At the r²SCAN level, Nb₄Pd₅Pt (space group Amm2) shows a formation energy of -0.38 eV/atom.
According to PET-OMat-S (machine-learned potential), Cd₂HgSSeTe (space group C2) has a formation energy of -0.43 eV/atom.
At the PET-OMAD-S (machine-learned potential) level, ordered Al₁.₅InGa₀.₅NAs₂ (space group Cm) shows a formation energy of -0.18 eV/atom.
According to HSE06, Nb2Al3Pt3 (space group Pmmn) has a formation energy of -0.68 eV/atom.
According to TM, FeIr2Rh (space group I4/mmm) (remark: doubtful: it includes the strain energy of another functional's geometry) has a formation energy of -0.04 eV/atom.
According to rMS-RPBEl, Sc₂AgGa₂ (space group C2/m) (remark: doubtful: it includes the strain energy of another functional's geometry) has a formation energy of -0.55 eV/atom.
According to vdW-DF2, zinc telluride (space group P4₂/mnm) (remark: doubtful: it includes the strain energy of another functional's geometry) has a formation energy of -0.42 eV/atom. Experimentally, ZnTe (F-43m) has a formation enthalpy of -28.5 kcal/mol (298 K).
At the HSE06 level, ordered Cd₀.₅Hg₀.₂₅Zn₀.₂₅S (space group Pm) (remark: doubtful: it includes the strain energy of another functional's geometry) shows a formation energy of -0.65 eV/atom.
According to rVV10, ordered Ba₀.₅Sr₀.₅IrO₃ (space group P3m1) has a formation energy of -1.78 eV/atom.
At the PBEsol level, CuAgAl2S2Te2 (space group P1) shows a formation energy of -0.51 eV/atom.
At the PET-OMat-S (machine-learned potential) level, LuPd2Au2 (space group C2/m) shows a formation energy of -0.69 eV/atom.
According to vdW-DF2, ordered Ba₁.₅Sr₁.₅GeO (space group R3̄m) has a formation energy of -1.63 eV/atom.
At the r²SCAN+D3(BJ) level, a two-dimensional structure of PbZnSeTe (space group P3m1) (1 layer) shows a formation energy of -0.31 eV/atom.
According to r²SCAN+D3(BJ)-ATM, Ti6CO2 (space group Pnnm) (remark: doubtful: it includes the strain energy of another functional's geometry) has a formation energy of -1.61 eV/atom.
At the r²SCAN+SOC level, Y2HfN3 (space group P-3m1) (remark: doubtful: it includes the strain energy of another functional's geometry) shows a formation energy of -1.98 eV/atom.
At the WC level, SrScSb (space group P4/nmm) (remark: doubtful: it includes the strain energy of another functional's geometry) shows a formation energy of -0.87 eV/atom.
According to AM05, antiperovskite Ba₃SnO has a formation energy of -1.53 eV/atom.
According to N12, Na₅SbO₅ (space group C2/m) has a formation energy of -1.50 eV/atom.
At the HSE06 level, TaAl (space group I4₁/amd) (remark: doubtful: it includes the strain energy of another functional's geometry) shows a formation energy of -0.26 eV/atom. Experiment gives TaAl (phase not stated) a formation enthalpy of -19.2 kcal/mol, or -0.416 eV/atom (298 K).
At the MS-B86bl level, Pd₂CoCuIn₈ (space group I4/mmm) shows a formation energy of -0.21 eV/atom.
According to r²SCAN, ordered Si₀.₅Ge₀.₁₂₅Sn₀.₃₇₅ (space group P3m1) has a formation energy of 0.14 eV/atom.
According to HSE06+D3(BJ), In4Pb3GeTe4 (space group Pm) (remark: doubtful: it includes the strain energy of another functional's geometry) has a formation energy of -0.08 eV/atom.
According to LDA, KBiSSe (space group Cm) (remark: doubtful: it includes the strain energy of another functional's geometry) has a formation energy of -0.85 eV/atom.
At the PBEsol+D3 level, HgZn2CdS4 (space group Pm) (remark: doubtful: it includes the strain energy of another functional's geometry) shows a formation energy of -0.65 eV/atom.
At the HSE06 level, ScAuAl (space group P6̄2c) shows a formation energy of -0.83 eV/atom.
According to mBEEF, NiCuAl₃ (space group R3m) (remark: doubtful: it includes the strain energy of another functional's geometry) has a formation energy of -0.28 eV/atom.
At the r²SCAN+D3(BJ) level, Na2TeI6 (space group R-3) shows a formation energy of -0.99 eV/atom.
At the PBEsol level, Mg₃CuS₂Te₂ (space group C2) shows a formation energy of -0.77 eV/atom.
At the r²SCAN level, iridium(III) fluoride (space group R3̄c) shows a formation energy of -1.53 eV/atom. Measurements on it find a formation enthalpy of -1013 kJ/mol for Ir2F6 (0 K).
According to BLYP, RuNi₄ (space group I4/m) (remark: doubtful: it includes the strain energy of another functional's geometry) has a formation energy of 0.11 eV/atom.
According to r²SCAN+D3(BJ), CsTiTe₂ (space group C2/c) (remark: doubtful: it includes the strain energy of another functional's geometry) has a formation energy of -1.07 eV/atom.
At the r²SCAN level, BeGeN₂ (space group Pna2₁) shows a formation energy of -0.76 eV/atom.